Formula & Space group & Case & Method & Remark & Result & measured \\
\hline
monoclinic Ge4Y2Zr3 & P2_1/c & (11-3) surface plane & r2SCAN+rVV10 & - & work function Φ 3.60 eV & - \\
rhombohedral Ca2SSe & R-3m & - & r2SCAN+rVV10 & - & shear modulus μ 41 GPa; E 99 GPa & - \\
CaZr4(PO4)6 & R-3 & (0001) surface & r2SCAN+rVV10 & - & electron affinity at the semilocal level 2.68 eV; ionization potential (semilocal DFT) 7.78 eV & - \\
monoclinic GeO4Sn & P2_1/c & - & the study of doping limits (r2SCAN, against HSE06's band edges) & - & n-type Fermi-level pinning position below the conduction band edge -1.67 eV & - \\
NdCo2B2 & I4/mmm & (116) surface, no spin & DFT (r2SCAN) & - & work function Φ 3.54 eV & - \\
orthorhombic Mg2Rh3Zn & Cmmm & - & DFT (r2SCAN) & - & volume per atom 14.2 Å³/atom & - \\
Ba3Au4Sb4 & C2/m & (601) surface & r2SCAN+rVV10 & - & surface energy per unit area 0.61 J/m^2 & - \\
monoclinic Co4Rh & P2_1/m & - & DFT (r2SCAN) & - & volume per atom 11.4 Å³/atom & - \\
orthorhombic BiS3Sb & Pnma & - & r2SCAN+rVV10 & - & formation energy per atom -0.38 eV per atom & - \\
tetragonal Rb2Se4SnZn & I-4 & - & hybrid DFT (HSE06) & - & calculated minimum direct band gap 2.30 eV; calculated electronic band gap Eg with SOC included 2.26 eV & - \\
tetragonal Ag8Se & I4/mmm & (211) surface plane & DFT (r2SCAN) & - & surface energy per unit area 0.77 J/m^2 & - \\
tetragonal AlBi2Ga & I-42d & - & r2SCAN+rVV10 & - & shear modulus μ 25 GPa; E 64 GPa & - \\
hexagonal BaGe3O9Si & P-6c2 & - & DFT (r2SCAN) & - & ρ_calc 4.62 g cm⁻³; energy above the convex hull of competing phases 58 meV per atom; energy of cohesion 5.43 eV per atom & - \\
tetragonal SeV2 & P4/nmm & - & r2SCAN+rVV10 & the magnetic order is undecided & maximum atomic magnetic moment μ_max 0.79 μ_B; net magnetization 0.00 T; absolute value of the spin polarization at EF 0.00 % & - \\
triclinic FeIr7O48Sr24 & P-1 & - & DFT (r2SCAN) & - & volume per atom 14.0 Å³/atom & - \\
ThCr2Si2-type Co2NpSi2 & - & - & DFT (r2SCAN) & - & formation energy per atom -0.60 eV per atom & - \\
MgZn2-type BaMg2 & - & - & revTPSS & - & formation energy per atom -0.10 eV per atom & formation enthalpy -6.4 kJ/mol (Laves phase) \\
orthorhombic Mg5SnY6 & Cmmm & (131) surface plane & DFT (r2SCAN) & - & surface energy per unit area 1.13 J/m^2 & - \\
tetragonal CaIn7Pd2 & I4/mmm & - & DFT (r2SCAN) & - & formation energy per atom -0.47 eV per atom & - \\
monoclinic FeO8RbTi3 & Cm & - & r2SCAN+U & - & shear modulus μ 53 GPa; E 142 GPa & - \\
cubic F6LiRb2Y & Fm-3m & - & DFT (r2SCAN) & - & volume per atom 15.5 Å³/atom & - \\
cubic Cd4SeTe3 & P-43m & As_Te center & the study of a defect (r2SCAN+rVV10, against HSE06's band edges, with one trapped carrier's self-interaction removed) & - & defect formation energy E_f (EF at midgap, most favorable chemical potentials) 0.55 eV & - \\
tetragonal Al4CoGe2Sc2 & I4/mmm & - & DFT (r2SCAN) & - & volume per atom 16.8 Å³/atom & - \\
orthorhombic CN2OS2 & P2_12_12_1 & - & the study of doping limits (r2SCAN+rVV10, against HSE06's band edges) & - & n-type Fermi-level pinning position below the conduction band edge 1.04 eV; Fermi-level limit for hole doping, measured upward from the top of the valence band 1.20 eV & - \\
orthorhombic GeS8SiSr4 & Pmc2_1 & - & r2SCAN+rVV10 & - & calculated band-gap energy 2.77 eV & - \\
orthorhombic barium disilicide & - & (001) surface plane & r2SCAN+rVV10 & about 1.1 eV more on a face of like energy & electron affinity at the semilocal level 2.10 eV; ionization potential (semilocal DFT) 3.07 eV & BaSi2 (Pnma): electron affinity 3.2 eV (film) \\
monoclinic HZO & P2_1/c & - & DD-r2SCANH with spin-orbit coupling & - & calculated band-gap energy 6.24 eV & - \\
trigonal Co3Fe2Mn & P-3m1 & - & DFT (r2SCAN) & - & shear modulus μ 127 GPa; E 316 GPa & - \\
LaIrCu & Imma & (001) surface & DFT (r2SCAN) & - & work function Φ 2.97 eV & - \\
Zr2TiO6 & P42/mnm & - & DFT (r2SCAN) & - & volume per atom 12.0 Å³/atom & - \\
tetragonal CaPd4Sn2 & P4_2/mnm & (100) surface plane & DFT (r2SCAN) & - & surface energy per unit area 1.01 J/m^2 & - \\
Sr15Cu8InIr8O48 & P1 & - & r2SCAN+U & - & shear modulus μ 53 GPa; E 138 GPa & - \\